Calculated properties

Within N12-SX, Sc3S4 (Cmmm) is found to have a density of states within about 0.2 eV of the Fermi level of 0.210 states/eV per atom. Within MACE-MPA-0 (machine-learned potential), CoTa2O6 (P4_2/mnm) is found to have a volume of 12 Å³/atom. Experimentally, it has a volume of 11.43 Å³/atom (diffraction). Within HSE, CsIBr (Cm) (remark: doubtful) is found to have an electron effective mass of 0.53 m_e. CuFeBr2I2 (P1) was studied in r²SCAN, where its elastic Debye temperature equals 123.5 K. Ba2UP2O10 (C2/m) was studied in HSE, where its lattice constant a equals 12.62 Å, its lattice constant b equals 5.503 Å, its lattice constant c equals 7.041 Å, its density equals 5.115 g/cm³, its mean distance to the nearest neighbour equals 1.731 Å and its β of the conventional cell equals 102.8 °. Experimentally, Ba2UP2O10 (C2/m) has a = 12.602, b = 5.388, c = 6.953 Å (293 K, X-ray diffraction, on the paper's own axes). Within HSE, LaYO3 (P-6m2) (under biaxial strain of +1.6% in the (0001) plane) is found to have a calculated smallest direct gap of 3.492 eV, a hole mass (harmonic mean over directions) of 1.586 m_e, an energy relative to the unstrained cell of 6.665 meV/atom and a mean in-plane stress, positive in tension of 3.406 GPa. Within rev-vdW-DF2, t-Se (remark: doubtful: it relaxed to a cell whose proportions differ from the given one's by over 8%) is found to have an onset of strong absorption (10 per μm) of 1.100 eV, a reflectance at 589 nm of 56.36 %, a refractive index at 589 nm of 5.991, an extinction coefficient at 589 nm of 2.457, a refractive index at 193 nm of 1.373 and an extinction coefficient at 193 nm of 1.264. Measurements on it find a refractive index of 3 (at 589 nm, in the basal plane, uniaxial form). In4GaP3As2 (Imm2) was studied in r2SCAN50, where its calculated band gap equals 3.1 eV. TaTiAl6 (Cmme) (at 8 GPa) was studied in r²SCAN, where its density of states within about 0.4 eV of the Fermi level equals 0.271 states/eV per atom. Within r2SCAN-L, CrS2 (Fmm2) is found to have an onset of strong absorption (10 per μm) of 1.106 eV, a reflectance at 589 nm of 48.42 %, a refractive index at 589 nm of 4.343, an extinction coefficient at 589 nm of 2.265, a refractive index at 193 nm of 1.114 and an extinction coefficient at 193 nm of 1.535. Within LDA, C6H4N2O (P21/c) is found to have a calculated band gap of 2.5 eV. ReNbS4 (R3m) (on the lattice of ReVS4) was studied in r2SCAN+D3(BJ), where its density of states within about 0.2 eV of the Fermi level equals 0.507 states/eV per atom, its spin polarisation near the Fermi level equals 40.77 % and its largest spin moment on one atom equals 0.364 μB.